Calculated properties

Task: estimate the PBE+D3(BJ) result for trigonal Al2MgSiO6 (P-3m1, #164) ((0001) in-plane biaxial strain of -3%).
Answer: unit-cell parameter a 2.815 Å, lattice parameter c 14.19 Å, mass per unit volume 3.450 g/cm^3, mean nearest-neighbor separation 1.782 Å, smallest first-neighbour distance of aluminum 1.689 Å and longest Al bond length in the first coordination shell 1.761 Å

Q: What does PBEsol give for orthorhombic SnSi2O6 (C222, #21) (-2.4% strain applied along the [010] axis)?
A: The unit-cell parameter a is 5.228 Å, the lattice constant b is 9.324 Å, the lattice parameter c is 5.949 Å, the mass per unit volume is 3.102 g/cm^3, the mean nearest-neighbor separation is 1.653 Å and the smallest first-neighbour distance of silicon is 1.615 Å.

Q: What does PBE give for orthorhombic InZnCuSb2 (Pmmm, #47) (pressure: 3 GPa)?
A: The unit-cell parameter a is 3.086 Å, the lattice constant b is 3.875 Å, the lattice parameter c is 9.410 Å, the mass per unit volume is 7.192 g/cm^3, the mean nearest-neighbor separation is 2.725 Å and the smallest first-neighbour distance of indium is 3.052 Å.

As measured, SrLi4N2 (I41/amd) has a = 3.822, c = 27.042 Å.
Task: estimate the PBEsol result for tetragonal SrLi4N2 (I4_1/amd, #141).
Answer: unit-cell parameter a 3.783 Å, lattice parameter c 26.68 Å, mass per unit volume 2.495 g/cm^3 and mean nearest-neighbor separation 2.054 Å

Q: What does r2SCAN+rVV10 give for In2Al4N3Sb3 (P3m1) (at 2 GPa)?
A: The unit-cell parameter a is 3.190 Å, the lattice parameter c is 24.65 Å, the mass per unit volume is 5.692 g/cm^3, the mean nearest-neighbor separation is 2.258 Å, the smallest first-neighbour distance of antimony is 2.801 Å and the longest Sb bond length in the first coordination shell is 3.190 Å.

Measurements on Mn3GaN (perovskite, Pm-3m) find a = 3.898 Å.
Task: estimate the PBEsol result for Mn3GaN (Pm-3m) (spins ferromagnetic).
Answer: unit-cell parameter a 3.723 Å, mass per unit volume 7.997 g/cm^3 and mean nearest-neighbor separation 2.016 Å

Q: What does PBE give for monoclinic Al2Ga3InN6 (Cm, #8) ((001) in-plane biaxial strain of +0.5%)?
A: The unit-cell parameter a is 12.03 Å, the lattice constant b is 3.256 Å, the lattice parameter c is 7.688 Å, the mass per unit volume is 5.278 g/cm^3, the mean nearest-neighbor separation is 1.948 Å and the smallest first-neighbour distance of indium is 2.107 Å.

Q: What does PBE give for trigonal CuAg2Co3 (P3m1, #156)?
A: The unit-cell parameter a is 2.672 Å, the lattice parameter c is 26.21 Å, the mass per unit volume is 9.342 g/cm^3, the mean nearest-neighbor separation is 2.557 Å, the smallest first-neighbour distance of silver is 2.672 Å and the longest Ag bond length in the first coordination shell is 2.800 Å.

When unstrained SiC (6H, P63mc) is measured, the density is 3.218 g/cm³ (300 K, X-ray powder diffraction).
Task: estimate the PBEsol result for orthorhombic SiC (Amm2, #38) ((001) in-plane biaxial strain of +3%).
Answer: unit-cell parameter a 3.180 Å, lattice constant b 6.475 Å, lattice parameter c 8.796 Å, mass per unit volume 2.942 g/cm^3, mean nearest-neighbor separation 1.811 Å and smallest first-neighbour distance of carbon 1.661 Å

When MgSiO3 (enstatite, orthorhombic, Pbca) is measured, the density is 3.2 g/cm³.
Q: What does PBEsol give for MgSiO3 (R3c)?
A: The unit-cell parameter a is 4.846 Å, the lattice parameter c is 12.42 Å, the mass per unit volume is 3.960 g/cm^3, the mean nearest-neighbor separation is 1.811 Å, the smallest first-neighbour distance of silicon is 1.763 Å and the longest Si bond length in the first coordination shell is 1.857 Å.

Q: What does r2SCAN give for orthorhombic SnSiO4 (Cmmm, #65) (pressure: 6 GPa)?
A: The unit-cell parameter a is 6.210 Å, the lattice constant b is 6.369 Å, the lattice parameter c is 2.933 Å, the mass per unit volume is 6.035 g/cm^3, the mean nearest-neighbor separation is 1.821 Å and the average of the 6 shortest interatomic distances from the Sn site is 2.021 Å.

Task: estimate the PBE+D3(BJ) result for monoclinic Pt3SnSe8 (C2/m, #12) ((100) in-plane biaxial strain of +1%).
Answer: unit-cell parameter a 20.97 Å, lattice constant b 3.838 Å, lattice parameter c 6.641 Å, mass per unit volume 8.740 g/cm^3, mean nearest-neighbor separation 2.555 Å and smallest first-neighbour distance of selenium 2.535 Å

Q: What does PBEsol give for monoclinic Sn4SiGe3 (Cm, #8) ((001) in-plane biaxial strain of -1.5%)?
A: The unit-cell parameter a is 15.70 Å, the lattice constant b is 4.213 Å, the lattice parameter c is 7.458 Å, the mass per unit volume is 5.431 g/cm^3, the mean nearest-neighbor separation is 2.539 Å and the smallest first-neighbour distance of silicon is 2.445 Å.

Task: estimate the PBEsol result for orthorhombic Ti2ZrBa3O9 (Cmm2, #35) ((100) in-plane biaxial strain of +0.8%).
Answer: unit-cell parameter a 5.671 Å, lattice constant b 17.23 Å, lattice parameter c 4.192 Å, mass per unit volume 6.022 g/cm^3, mean nearest-neighbor separation 2.115 Å and smallest first-neighbour distance of barium 2.796 Å

When AgBr (Fm-3m) is measured, a = 5.77 Å (sodium chloride structure, 298 K) and the density is 6.47 g/cm³ (face centered cubic).
Task: estimate the PBEsol result for rocksalt AgBr.
Answer: unit-cell parameter a 5.682 Å, mass per unit volume 6.798 g/cm^3 and mean nearest-neighbor separation 2.841 Å

Measurements on CrCs2Cl4 (I4/mmm) find a = 5.215, c = 16.46 Å (tetragonal).
Task: estimate the PBEsol result for tetragonal CrCs2Cl4 (I4/mmm, #139).
Answer: unit-cell parameter a 5.034 Å, lattice parameter c 16.47 Å, mass per unit volume 3.658 g/cm^3, mean nearest-neighbor separation 2.733 Å, smallest first-neighbour distance of chromium 2.407 Å and longest Cr bond length in the first coordination shell 2.517 Å

When unstrained Tl2MnGeTe4 (I-42m) is measured, a = 8.399, c = 6.963 Å.
Q: What does PBEsol give for Tl2MnGeTe4 (I-42m) (-2.4% biaxial strain in the (001) plane)?
A: The unit-cell parameter a is 8.087 Å, the lattice parameter c is 6.894 Å, the mass per unit volume is 7.709 g/cm^3, the mean nearest-neighbor separation is 2.836 Å, the smallest first-neighbour distance of manganese is 2.699 Å and the longest Mn bond length in the first coordination shell is 2.699 Å.

When unstrained CuAlSe2 (chalcopyrite, I-42d) is measured, a = 5.602, c = 10.95 Å and the density is 4.7 g/cm³.
Q: What does PBEsol give for chalcopyrite CuAlSe2 (I-42d) (-1.5% biaxial strain in the (001) plane)?
A: The unit-cell parameter a is 5.478 Å, the lattice parameter c is 11.24 Å, the mass per unit volume is 4.892 g/cm^3, the mean nearest-neighbor separation is 2.388 Å, the smallest first-neighbour distance of copper is 2.383 Å and the longest Cu bond length in the first coordination shell is 2.383 Å.

Task: estimate the PBEsol result for an ultrathin sheet of VS2.
Answer: unit-cell parameter a 3.129 Å, mean nearest-neighbor separation 2.339 Å, thickness between the outermost atoms 2.974 Å, smallest first-neighbour distance of vanadium 2.339 Å and longest V bond length in the first coordination shell 2.339 Å

As measured, SiP2O7 (AIII, monoclinic, P21/c) has a density of 3.046 g/cm³ (single crystal, X-ray density, X-ray diffraction).
Q: What does PBE give for hexagonal SiP2O7 (P6_3/m, #176)?
A: The unit-cell parameter a is 4.788 Å, the lattice parameter c is 12.12 Å, the mass per unit volume is 2.789 g/cm^3 and the mean nearest-neighbor separation is 1.555 Å.

Q: What does rev-vdW-DF2 give for trigonal ReSnSe4 (P-3m1, #164)?
A: The unit-cell parameter a is 3.698 Å, the lattice parameter c is 11.76 Å, the mass per unit volume is 7.399 g/cm^3, the mean nearest-neighbor separation is 2.633 Å, the smallest first-neighbour distance of tin is 2.702 Å and the longest Sn bond length in the first coordination shell is 2.702 Å.

Task: estimate the LDA result for monoclinic Nb4AsP3 (Cm, #8) ((001) in-plane biaxial strain of +2%).
Answer: unit-cell parameter a 12.02 Å, lattice constant b 3.384 Å, lattice parameter c 6.591 Å, mass per unit volume 6.977 g/cm^3, mean nearest-neighbor separation 2.533 Å and smallest first-neighbour distance of phosphorus 2.522 Å

Q: What does PBE give for orthorhombic Ga4CrLa (Pmma, #51)?
A: The unit-cell parameter a is 7.818 Å, the lattice constant b is 4.177 Å and the lattice parameter c is 7.117 Å.

Task: estimate the PBE result for HfTaNb2C4 (P-6m2) (-2.25% uniaxial strain along [0001]).
Answer: unit-cell parameter a 3.758 Å, lattice parameter c 8.754 Å, mass per unit volume 9.200 g/cm^3, mean nearest-neighbor separation 2.162 Å, smallest first-neighbour distance of tantalum 2.164 Å and longest Ta bond length in the first coordination shell 2.170 Å